First-principles data

compound  symmetry  method  result  measured
YbTe  Fm-3m  r²SCAN0  computed VBM–CBM gap 2.16 eV  band gap 2.0 eV
Pb2V2O5(SeO3)2  P-1  BEEF-vdW  formation energy -1.57 eV per atom  -
NiWO4  P2/c  optB86b-vdW  lattice parameter a 4.551 Å; b 5.660 Å; lattice parameter c 4.920 Å; unit-cell angle β 89.85 degrees  a = 4.599, c = 4.907 Å (monoclinic wolframite, diffraction, on the paper's own axes)
Heusler Co₂FeGe  Fm3̄m  LDA  Co spin moment 1.20 μ_B; Fe spin moment 2.58 μ_B  ordered moment 2.56 μB (for Fe, 5 K, powder neutron diffraction)